Ti<sub>3</sub>SiO<sub>8</sub> (I-42m, tetragonal) by DD-r2SCANH -> E<sub>g</sub>^dir − E<sub>g</sub> (DD-r2SCANH) 0.05 eV
BaZn7O8 (P3m1), (11-20) surface by r²SCAN -> IP 5.11 eV
TmCuO<sub>2</sub> (P3m1, trigonal) by r²SCAN -> volume per atom 12.9 Å³/atom
AgCdInSe<sub>3</sub> (I-42d, tetragonal) by r2SCAN+rVV10 -> magnetization M 0.00 μB/atom
PtCuGa<sub>4</sub> (P4/mmm, tetragonal) by r²SCAN -> rms Fermi velocity 10.69 10⁵ m/s, Drude plasma frequency for E ∥ a 7.75 eV, plasma frequency for light polarized along b 7.75 eV, c-axis plasma frequency 7.23 eV
Zr<sub>5</sub>Ge<sub>3</sub> (P6<sub>3</sub>/mcm, hexagonal) by r²SCAN -> spectral bandwidth of optical hyperbolicity 0.00 eV, C* 3, lightness L* 76, color coordinate a* 3, yellowness (b*) 0.0, smallest principal plasma frequency ħω_p 2.37 eV
Sc2TeS2 (P-3m1), (0001) surface by r2SCAN+rVV10 -> IP 5.91 eV
TiGeO4 (Cmmm) by r2SCAN+rVV10 -> formation energy per atom -2.63 eV atom⁻¹
ZrNb<sub>2</sub>C<sub>2</sub>(011) slab (Immm, orthorhombic) by r²SCAN -> surface energy σ 2.54 J m⁻²
LaPdCd(11-21) slab (P-62m, hexagonal) by r²SCAN -> surface energy σ 0.93 J m⁻²
RbLaS₂ (#166) by G0W0 with spin-orbit coupling -> calculated bandgap 4.08 eV; vs experiment: RbLaS2 (R-3m): band gap = 3.84 eV (doped, band edge in photoluminescence excitation)
Heusler Cu<sub>2</sub>TiAl by r2SCAN, with independent particles -> extinction coefficient k of the film at 365 nm 1.67, refractive index n of the film at 365 nm 3.43